Formula; Space group; System; Theory; Result; observed
Zr4SiC3; P63/mmc; compare: mixture; DFT (PBEsol); "GGA-PBEsol atomic volume 14.31 Å³ per atom; PBEsol formation enthalpy ΔH_f at 0 K -0.905 eV atom⁻¹"; -
La2ZnNiO6; R-3, rhombohedral; compare: mixture; DFT (PBEsol); "GGA-PBEsol atomic volume 11.33 Å³ per atom; PBEsol formation enthalpy ΔH_f at 0 K -2.342 eV atom⁻¹"; -
Fe2Co3Ge; P-3m1, trigonal; compare: mixture; DFT (PBEsol); "GGA-PBEsol atomic volume 11.16 Å³ per atom; PBEsol formation enthalpy ΔH_f at 0 K -0.124 eV atom⁻¹; maximum atomic moment m_max at the PBEsol level 2.76 μB"; -
Sc4PtAl; F-43m, cubic; compare: mixture; DFT (PBEsol); "GGA-PBEsol atomic volume 20.68 Å³ per atom; PBEsol formation enthalpy ΔH_f at 0 K -0.646 eV atom⁻¹; maximum atomic moment m_max at the PBEsol level 0.00 μB"; -
SrGeTeO6; P312; compare: elements; DFT (PBEsol); "GGA-PBEsol atomic volume 13.50 Å³ per atom; PBEsol formation enthalpy ΔH_f at 0 K -1.886 eV atom⁻¹"; volume 13.34 Å³/atom (diffraction)
CaNiIn4; Cmcm, orthorhombic; compare: mixture; DFT (PBEsol); "GGA-PBEsol atomic volume 21.83 Å³ per atom; PBEsol formation enthalpy ΔH_f at 0 K -0.343 eV atom⁻¹"; volume 22.13 Å³/atom (diffraction)
Na3BP2; P2_1/c, monoclinic; compare: mixture; DFT (PBEsol); "GGA-PBEsol atomic volume 22.51 Å³ per atom; PBEsol formation enthalpy ΔH_f at 0 K -0.292 eV atom⁻¹"; volume 23.12 Å³/atom (diffraction)
Cr5S8; C2/m, monoclinic; compare: elements; DFT (PBEsol); "GGA-PBEsol atomic volume 15.92 Å³ per atom; PBEsol formation enthalpy ΔH_f at 0 K -0.707 eV atom⁻¹; maximum atomic moment m_max at the PBEsol level 2.31 μB"; -
Hf4TiC5; R-3m, rhombohedral; compare: mixture; DFT (PBEsol); "GGA-PBEsol atomic volume 11.77 Å³ per atom; PBEsol formation enthalpy ΔH_f at 0 K -0.950 eV atom⁻¹"; -
Ba2IrO3; Immm, orthorhombic; compare: elements; DFT (PBEsol); "GGA-PBEsol atomic volume 16.94 Å³ per atom; PBEsol formation enthalpy ΔH_f at 0 K -1.991 eV atom⁻¹; maximum atomic moment m_max at the PBEsol level 0.00 μB"; -